Crystal, Symmetry, System, Method, Remark, Result, measured
Ni₂Ir₂Ru₃, "R3̄m, No. 166", +2% equibiaxial strain in (101̄0), DFT-HSE06, -, density of states within about 0.2 eV of the Fermi level 0.861 states/eV per atom, -
ZnRh₂Hf₂, "Immm, No. 71", constrained to the Hf₂Co₂Zn lattice, DFT-r2SCAN, -, density of states within about 0.2 eV of the Fermi level 0.702 states/eV per atom, -
Ni5Ge, Cmme, spins alternating (110) planes, DFT-r2SCAN, -, density 9.335 g/cm³; mean distance to the nearest neighbour 2.462 Å, -
MnScCl₅, "C2/c, No. 15", spin-parallel state, DFT-r2SCAN, -, calculated band gap 3.0 eV, -
MnO3Cl, Cmc21, at 2 GPa, DFT (LDA), -, calculated smallest direct gap 1.478 eV, -
CuPd₉Fe₂, "P4/mmm, No. 123", -, DFT-PBEsol, -, density of states within about 0.4 eV of the Fermi level 0.929 states/eV per atom; spin polarisation near the Fermi level -27.96 %; largest spin moment on one atom 3.283 μB, -
Pt₂FeTi, "I4/mmm, No. 139", -, DFT-PBEsol, -, elastic constant C12 200.2 GPa; elastic constant C13 163.1 GPa; elastic constant C33 373.1 GPa; elastic constant C44 141.6 GPa; largest spin moment on one atom 2.584 μB; Poisson's ratio (Hill average) 0.277, -
Al₂Ti₆P, "P6̄2m, No. 189", -, PET-OMat-S (machine-learned potential), without LO-TO splitting, top optical phonon 417 cm⁻¹, -
Pb₂Si₂CGe₃, "Cmm2, No. 35", -, DFT (LDA), doubtful: it includes the strain energy of another functional's geometry, energy of formation 0.5 eV per atom, -
ThNa₂Sb₂, "P3̄m1, No. 164", -, DFT-r2SCAN, -, bulk modulus 38 GPa, -
Sc₄CAs₂, "I4/mmm, No. 139", constrained to the Sc₄CSb₂ lattice, DFT-PBEsol, -, bulk modulus 50 GPa, -
PbH₄, "C2/c, No. 15", at a pressure of 1 GPa, G0W0+BSE, -, binding energy of the lowest direct exciton 0.565 eV; energy of the lowest bright exciton 5.711 eV; refractive index at 589 nm with excitons 1.951, -
Zn₃Hg₃Se₄Te₂, "P3m1, No. 156", -, HSEsol, -, calculated smallest direct gap 0.437 eV, -
CdCu₂GeSe₃Te, "Cm, No. 8", -, PET-MAD-S 1.6 (machine-learned potential), -, bulk modulus 56 GPa, -
Ag8Ge, I4/mmm, -, GFN1-xTB (tight binding), without LO-TO splitting, top optical phonon 143 cm⁻¹, -
Au₂PtSc₃, "P4/mmm, No. 123", -, DFT-r2SCAN, -, energy of formation -1.0 eV per atom, -
Cs4Rb2SbP, P-6m2, on the lattice of Cs4K2SbP, DFT-PBEsol, -, mean distance to the nearest neighbour 3.582 Å; mean distance from the Rb site to its 3 nearest neighbours 3.449 Å, -
NiRaCl₆, "R3̄m, No. 166", constrained to the RaPdCl₆ lattice, DFT-r2SCAN, -, shear modulus (Hill average) 7.85 GPa; Young's modulus (Hill average) 20.65 GPa; elastic constant C11 22.95 GPa; elastic constant C12 11.98 GPa; elastic constant C13 12.83 GPa, -
Mg5Pt6Al, Immm, -, MACE-MPA-0 (machine-learned potential), without LO-TO splitting, top optical phonon 308 cm⁻¹, -
Ti5Au, P4/mmm, -, DFT-HSE06, -, energy of formation -0.1 eV per atom, -
UOsB4, Cmmm, -, DFT-HSE06, -, density of states within about 0.4 eV of the Fermi level 0.338 states/eV per atom, -
GaInLi₂Se₄, "I4̄2m, No. 121", -, PET-OMAD-S (machine-learned potential), -, bulk modulus 16 GPa, -
Ir₆VHf, "Fm3̄m, No. 225", -, DFT-PBEsol, -, volume 14 Å³ per atom, -
ordered Ta₀.₆₂₅Nb₀.₃₇₅N, "Amm2, No. 38", -, DFT-HSE06, -, density of states within about 0.4 eV of the Fermi level 0.122 states/eV per atom, -
Pb₇Se₃Te₄, "R3̄m, No. 166", +1.6% strain applied along the [0001] axis, DFT-r2SCAN, -, mean electron mass 0.15 electron masses, -
CO₂, "P4₂/mnm, No. 136", at a pressure of 4 GPa, DSH, -, calculated band gap 11.5 eV, -
Sr₆N₂BiAs, "Fm3̄m, No. 225", -, PET-OMAD-S+D3(BJ) (machine-learned potential), -, bulk modulus 54 GPa, -
Nb2MoReTe8, P3m1, -, r²SCAN+rVV10, -, volume 27 Å³ per atom, -
Tl₃AsSe₃, "R3m, No. 160", +0.75% strain applied along the [11̄00] axis, DFT-PBEsol, -, mean transverse strain -0.247 %, -
WMoSSe3, Pm, -, PBE0@PBE, -, calculated band gap 2.0 eV, -
ZnHgSeTe, "P3m1, No. 156", -, SevenNet-0 (machine-learned potential), -, shear modulus (Hill average) 11.53 GPa; Young's modulus (Hill average) 31.65 GPa; elastic constant C11 54.47 GPa; elastic constant C12 34.34 GPa; elastic constant C13 31.27 GPa; elastic constant C33 70.44 GPa, -
ScSb, "P2₁3, No. 198", -, PET-OMat-S (machine-learned potential), -, volume 24 Å³ per atom, ScSb (Fm-3m): volume 25.14 Å³/atom (diffraction)